Within PET-MAD-S 1.6 (machine-learned potential), NbWMoSi6 (Fmm2) is found to have a frequency of the lowest Γ-point optical mode (negative values denote imaginary frequencies) of 152.0 cm⁻¹.
Within MACE-MPA-0 (machine-learned potential), CdHgZnSe3 (Imm2, no. 44) (-0.75% uniaxial strain parallel to [100]) is found to have a strain energy of 0.220 meV atom⁻¹ and a tension-positive uniaxial stress of -0.332 GPa.
In4PAs3 (Pmm2) (+2.4% biaxial strain in the (001) plane) was studied in PBE (remark: without LO-TO splitting), where its highest-frequency Γ mode without LO–TO splitting equals 281 cm⁻¹.
Within PBE, hexagonal close-packed palladium is found to have a mean atomic volume of 15.4 Å³/atom. Measurements on Pd (Fm-3m) find a volume of 14.71 Å³/atom (diffraction).